Within DFT (r2SCAN), a (100)-oriented surface of Fe1 Mn1 Si2 Y1 (space group I-4m2) (slab thickness = 5.8 Å) is found to have a D(E) averaged from about 0.2 eV below to about 0.2 eV above E<sub>F</sub> of 0.576 states/eV per atom, a spin polarization near the Fermi level of 8.36 % and a largest atomic spin magnetic moment of 3.380 Bohr magnetons. Cl6 Cu2 Sn1 (space group R-3) was studied in DFT (LDA) (remark: doubtful: it includes the strain energy of another functional's geometry), where its formation energy from the elements equals -0.9 eV atom⁻¹. Within optB86b-vdW, Ga incorporated on the Si sublattice (Ga<sub>Si</sub>) in ordered ZnSn<sub>0.5</sub>Si<sub>0.5</sub>N<sub>2</sub> (space group Pmn2<sub>1</sub>) (on 1 of 4 sublattice sites) (remark: doubtful: it includes the strain energy of another functional's geometry) is found to have a ΔE<sub>sub</sub> of 3.5 eV. Within HSEsol, a (010)-oriented surface of Br2 Ca1 H2 O2 Pb1 (space group Cm) (slab thickness = 9.7 Å) is found to have an electron affinity of 2.5 eV. A neutral Bi-on-Sn antisite (site 1 of 2) in Pd12Sn3Bi (space group P4/mmm) (32-atom cell, from the pure elements) was studied in DFT (r2SCAN), where its E<sub>form</sub> equals 1.2 eV. O incorporated on the F sublattice (O<sub>F</sub>) (site 3 of 3) in B2 F8 V1 (space group C2/m) (6.25% O-doped) was studied in HSE06+D3(BJ) (remark: doubtful), where its theoretical widest DOS gap near the Fermi level E<sub>F</sub> equals 2.595 eV. Within hybrid DFT (HSE06), a (10-10)-oriented surface of Ni2 Pd1 Sc4 Zn1 (space group R-3m) (slab thickness = 3.9 Å) (remark: doubtful: it includes the strain energy of another functional's geometry) is found to have an E<sub>surf</sub> of 1.4 J/m². Within DFT (r2SCAN), a (11-20)-oriented surface of Al1 Ni1 (space group P3m1) (slab thickness = 5.4 Å) is found to have an E<sub>vac</sub> − E<sub>F</sub> of 4.4 eV. As measured, Al1 Ni1 (CsCl structure (B2), Pm-3m) has a work function of 4.81 eV ((110) face, photoemission low-energy cutoff). Within hybrid DFT (HSE06), a (10-10)-oriented surface of Mn3 Sn1 (space group P6<sub>3</sub>/mmc) (slab thickness = 13.9 Å) (remark: doubtful) is found to have an E<sub>vac</sub> − E<sub>F</sub> of 4.4 eV. Within hybrid DFT (HSE06), Ge substituting for Cd in stannite Cu2CdSnS4 (space group I-42m) (1 in 4) (remark: doubtful: it includes the strain energy of another functional's geometry) is found to have a ΔE<sub>sub</sub> of 2.0 eV. A (110) film of TiMoGe4 (about 8 Å thick (on the ordered crystal's own axes), with Si for the outermost Ge) was studied in DFT (PBEsol), where its mean distance to the closest neighbouring atom equals 2.521 Å, its thickness excluding van der Waals radii equals 7.497 Å and its nearest-neighbour distance from a substitution site to the rest of the slab equals 2.426 Å. Within DFT (LDA), a (0001)-oriented surface of Cu1 Pd3 (space group P6<sub>3</sub>/mmc) (slab thickness = 4.4 Å) (remark: doubtful: it includes the strain energy of another functional's geometry) is found to have an E<sub>surf</sub> of 1.8 J/m². Within DFT (PBEsol), Ca2 O6 Rh1 Ru1 (space group C2/m) is found to have a softest optical mode frequency at q = 0 (negative if unstable) of 86.90 1/cm. Neutral Ta on the Ir site (Ta<sub>Ir</sub>) in Cu4 Ir1 Ta1 (space group F-43m) (24-atom simulation cell, with respect to the elemental phases) was studied in optB88-vdW (remark: doubtful: it includes the strain energy of another functional's geometry), where its E<sub>form</sub> equals 1.8 eV. Within r2SCAN+D3(BJ)-ATM, the neutral As vacancy (V<sub>As</sub>) (site 3 of 3) in ordered In<sub>0.8</sub>Ga<sub>0.2</sub>As<sub>0.6</sub>Sb<sub>0.4</sub> (space group Cm) (cell size N<sub>atoms</sub> = 30) is found to have a theoretical E<sub>gap</sub> (HOMO-LUMO) of 0.000 eV. Within DFT (r2SCAN), Sr substituting for Y (site 3 of 3) in MgY2Zn3 (space group P-3m1) (1 in 12) is found to have a ΔE<sub>sub</sub> of 0.9 eV. A (100)-oriented surface of Ag1 Au4 Pd4 (space group I4/mmm) (slab thickness = 16.9 Å) was studied in hybrid DFT (HSE06), where its D(E) averaged from about 0.2 eV below to about 0.2 eV above E<sub>F</sub> equals 0.347 states/eV per atom. Within DFT (PBEsol), Ca1 Co1 Ru1 Si2 (space group I-4m2) is found to have a D(E) averaged from about 0.4 eV below to about 0.4 eV above E<sub>F</sub> of 0.518 states/eV per atom. ordered AgBTe<sub>0.25</sub>S<sub>0.25</sub>Se<sub>1.5</sub> (space group P1) was studied in DFT (r2SCAN), where its median energy of optical excitations equals 5.053 eV and its alloy formation enthalpy from the P1 parent compounds Ag<sub>2</sub>B<sub>2</sub>SSe<sub>3</sub> and Ag<sub>2</sub>B<sub>2</sub>TeSe<sub>3</sub> equals -1.863 meV/atom. Within DFT (r2SCAN), W incorporated on the Ga sublattice (W<sub>Ga</sub>) in 2H-GaAs (on 1 of 24 sublattice sites) is found to have a total magnetic moment per cell of 1 Bohr magnetons and a largest atomic spin magnetic moment of 0.665 Bohr magnetons. Within PET-OMat-S (machine-learned potential), CrIr2Rh (space group I4/mmm) (remark: without LO-TO splitting) is found to have a highest phonon wavenumber at q = 0 (without LO–TO splitting) of 238 1/cm. Within DFT (LDA), a neutral N interstitial defect (N<sub>i</sub>) in P1 S1 Zr1 (space group C2/m) (cell size N<sub>atoms</sub> = 30) is found to have a D(E) averaged from about 0.4 eV below to about 0.4 eV above E<sub>F</sub> of 0.164 states/eV per atom. Within DFT (r2SCAN), Si3 Ti2 V1 (space group Amm2) is found to have a unit cell dimension a of 3.563 Å, a unit-cell edge length b of 3.741 Å and a c of 12.47 Å. A (100)-oriented surface of Ca2 Zn3 (space group P4/mbm) (slab thickness = 14.1 Å) was studied in DFT (PBEsol), where its E<sub>vac</sub> − E<sub>F</sub> equals 2.7 eV. Within DFT (PBEsol), Se substituting for Cl in Rb2GeCl4Br2 (space group I4/mmm) (1 in 16) is found to have a ΔE<sub>sub</sub> of 2.5 eV. Within PET-OMAD-S (machine-learned potential), neutral Mg on the Sr site (Mg<sub>Sr</sub>) (next to 12 Ag, 3 Mg and 1 Sr) in Ag8 Mg1 Sr3 (space group Cm) (36-atom simulation cell, with respect to the elemental phases) is found to have an E<sub>form</sub> of 0.4 eV. Within hybrid DFT (HSE06), Au substituting for Cu in CaY2Cu (space group P4/mmm) (1 in 8) is found to have a D(E) averaged from about 0.4 eV below to about 0.4 eV above E<sub>F</sub> of 0.746 states/eV per atom. The neutral In vacancy (V<sub>In</sub>) (9-fold site) in Ag1 In5 Y3 (space group P31m) (27-atom simulation cell, with respect to the elemental phases) was studied in DFT (PBEsol), where its E<sub>form</sub> equals 1.2 eV. Within DFT (r2SCAN), a neutral Ga-on-As antisite in Ga4P2AsSb (space group Pm) (32-atom cell) is found to have an avg. 1NN radial relaxation around the defect (+ outward, − inward) of -0.041 Å and a largest displacement magnitude among host-lattice atoms of 0.157 Å. Within HSE12s, TaNb3P4 (space group Cm) (remark: doubtful: the average over energy may be far from the value at the Fermi level itself, and can even change the other way) is found to have a D(E) averaged from about 0.4 eV below to about 0.4 eV above E<sub>F</sub> of 0.135 states/eV per atom. Within DFT (r2SCAN), a (010)-oriented surface of C6 Ta1 V5 (space group C2/m) (slab thickness = 4.4 Å) is found to have an E<sub>vac</sub> − E<sub>F</sub> of 4.4 eV. A (10-11)-oriented surface of Ag1 As1 O3 (space group R-3) (slab thickness = 12.4 Å) was studied in hybrid DFT (HSE06) (remark: doubtful: it includes the strain energy of another functional's geometry), where its E<sub>surf</sub> equals 0.4 J/m².